[BLYP] intermetallic TaPt3 in Pm-3m, #221: atomic volume = 16.7 Å3/atom; vs expt.: TaPt3 (Pmmn): volume 15.39 Å³/atom (diffraction)
[DFT (PBEsol)] Ge2Sn7C in R3m, #160: atomic volume = 28.4 Å3/atom
[PET-OMat-S (machine-learned potential)] YScInN3 (yttrium scandium indium nitride) in I4mm, #107, -0.8% biaxial strain in the (001) plane: atomic volume = 13.1 Å3/atom
[optB88-vdW] LiRhPdZn in F-43m: atomic volume = 13.5 Å3/atom
[HISS+SOC] SnGe3 in Cm: atomic volume = 25.3 Å3/atom
[DFT (r2SCAN)] SrCaNI in P-3m1, #164, -0.5% biaxial strain in the (0001) plane: atomic volume = 24.6 Å3/atom
[OFR2] Zn2SnO4 in Cmmm: atomic volume = 11.7 Å3/atom
[DFT (r2SCAN)] foordite (SnNb2O6), -1.5% biaxial strain in the (001) plane: atomic volume = 12.8 Å3/atom; vs expt.: unstrained SnNb2O6 (C2/c): volume 12.87 Å³/atom (diffraction)